crystal & symmetry & system & theory & remark & result & expt. \\
\hline
InAlNSb & #156 & - & DFT (PBEsol) & - & formation enthalpy -0.16 eV atom⁻¹ & - \\
KSrAs & #129 & - & r2SCAN meta-GGA & - & formation enthalpy -0.96 eV atom⁻¹ & - \\
TiPt$_{3}$ & #59 & - & r2SCAN meta-GGA & - & formation enthalpy -0.88 eV atom⁻¹ & - \\
CrFCl2 & Immm & +1% biaxial strain in the (001) plane & vdW-DF-C09 & doubtful & reciprocal of the direction-averaged inverse hole effective mass 2.639 mₑ & - \\
HfSn$_{3}$O$_{8}$ & #3 & 12 GPa & mBJ & - & electron band mass 0.39 mₑ & - \\
VSeS & #6 & FM ordering & rev-vdW-DF2 & - & theoretical energy band gap 0.00 eV & - \\
Co$_{4}$NiPd$_{3}$ & #166 & - & PET-OMat-S (machine-learned potential) & - & formation enthalpy 0.09 eV atom⁻¹ & - \\
C$_{18}$H$_{10}$Cl$_{2}$O$_{2}$Se$_{2}$ & #2 & 4 GPa & DD-RSH-CAM & - & theoretical lowest direct bandgap 2.223 eV & - \\
hcp Sn & P63/mmc & - & GFN1-xTB (tight binding) & - & mean atomic volume 20.1 Å^3/atom & Sn (I41/amd): volume 27.05 Å³/atom (diffraction) \\
Co2Pb5 & R-3m & - & r2SCAN meta-GGA & - & single-crystal elastic constant C33 108.0 GPa; single-crystal elastic constant C44 38.55 GPa; Poisson's ratio (Hill) 0.347; longitudinal sound velocity v$_{l}$ (polycrystalline) 2.941 km/s; polycrystalline shear wave velocity 1.423 km/s; θ$_{D}$^el 165.4 K & - \\
Li$_{3}$ClI$_{2}$ & #44 & - & r2SCAN meta-GGA & - & mean atomic volume 28.1 Å^3/atom & - \\
V$_{3}$GeN$_{2}$ & #194 & using the Ti$_{3}$GeN$_{2}$ cell parameters & DFT (PBEsol) & - & net spin moment 0.07 μB per atom & - \\
RbNdS2 & R-3m & +1.5% shear strain between [0001] and [11-20] & DFT (PBEsol) & - & maximum site-projected spin moment 2.889 μ_B; E$_{strained}$ − E$_{unstrained}$ 0.523 meV atom⁻¹; σ$_{shear}$ 0.368 GPa & - \\
Cs$_{3}$Rb$_{2}$CuBiSb & #160 & 2 GPa & DFT (PBEsol) & - & electron band mass 0.19 mₑ & - \\
Ti$_{2}$Nb$_{7}$ & #12 & 2 GPa & r2SCAN meta-GGA & - & mean atomic volume 17.6 Å^3/atom & - \\
Zr$_{3}$S$_{2}$Se$_{2}$Te$_{2}$ & #156 & P3m1 atomic arrangement with 17% mixed pairs & TM & - & N(E) within ~0.4 eV of E$_{F}$ 0.293 states/eV per atom & - \\
β-InSe & #194 & - & r2SCAN+D3(BJ) & without LO-TO splitting & highest Γ-point phonon frequency 229 cm-1 & highest zone-centre phonon 227 cm⁻¹ (micro-Raman at room temperature) \\
FeCo$_{2}$Ni & #123 & - & vdW-DF-cx & doubtful: it includes the strain energy of another functional's geometry & formation enthalpy -0.02 eV atom⁻¹ & - \\
Ni4Co2AuIn3 & Pm & -0.75% biaxial strain in the (001) plane & DFT (PBEsol) & - & mean atomic volume 15.0 Å^3/atom & - \\
AgNi8CuSn2 & P3m1 & - & DFT-LDA & - & N(E) within ~0.4 eV of E$_{F}$ 1.175 states/eV per atom & - \\
SnGeGa4Se8 & R3m & - & DFT (PBEsol) & - & mean atomic volume 23.9 Å^3/atom & - \\
Ni$_{2}$MnFe & #47 & - & HSE12 & - & theoretical energy band gap 0.00 eV & - \\
CsPo & #55 & - & DFT (PBEsol) & - & formation enthalpy -0.74 eV atom⁻¹ & - \\
Nb$_{3}$Sb & #223 & -2% axial strain in the [001] direction & PET-OMat-S (machine-learned potential) & - & E$_{strained}$ − E$_{unstrained}$ 3.986 meV atom⁻¹; σ (uniaxial, tension positive) -3.763 GPa & - \\